When Cd3Hg3Be5ZnS12 in P31m is calculated with HSE06@PBE, the calculated E_gap is 1.78 eV.

When Ni4HfAsP in #65 is calculated with DFT-LDA, the density of states within about 0.4 eV of the Fermi energy is 0.685 states/eV per atom.

We ran r2SCAN meta-GGA on the Al6NiRu(11-20) surface in #187 (10.4 Å film) (remark: doubtful: it includes the strain energy of another functional's geometry) and found that its E_surf is 1.28 J/m^2.

We ran DFT-LDA on the (110) surface of L10 NiFe in P4/mmm (7.0 Å film) and found that its density of states within about 0.2 eV of the Fermi energy is 1.050 states/eV per atom, its spin polarization P close to the Fermi level is -58.09 % and its largest on-site spin moment is 2.851 μ_B.

We ran GGA-PBEsol on the V(H)× defect (site 1 of 2) in tetragonal LiH2N (64-atom cell, from the pure elements) and found that its E_f is 2.61 eV.

In the lab, TiO2 (Pbcn) shows a band gap of 3.18 eV (powder, nanostructure, valence-loss EELS and UV-VIS diffuse reflectance). We ran HSE06 hybrid DFT on the TiO2-II(010) surface (11.0 Å film) and found that its calculated E_gap is 4.11 eV.

When Pb2SnIn3Na2 in #47 is calculated with PBE+D3(BJ), the density of states within about 0.4 eV of the Fermi energy is 0.498 states/eV per atom.

When Pt4Ni2GeSi5 in #6 is calculated with r2SCAN meta-GGA (remark: doubtful: it includes the strain energy of another functional's geometry), the mixing enthalpy with respect to Pm Ni6GeSi5 and Pm Pt6GeSi5 is 32.93 meV atom⁻¹.

When the (010) surface of thenardite (Na2SO4) in Fddd (9.8 Å film) is calculated with GGA-PBEsol, the calculated E_gap is 4.50 eV.

When GaHf2Si in #31 is calculated with GGA-PBE, the density of states within about 0.2 eV of the Fermi energy is 0.452 states/eV per atom.

We ran GGA-PBEsol on ordered Hf0.5Ti0.5B in #11 and found that its density of states within about 0.4 eV of the Fermi energy is 0.533 states/eV per atom.

When the ordered Hf0.5Zr0.5O2(100) surface in #59 (5.4 Å film) is calculated with GGA-PBEsol, the valence band maximum below the vacuum level is 4.73 eV.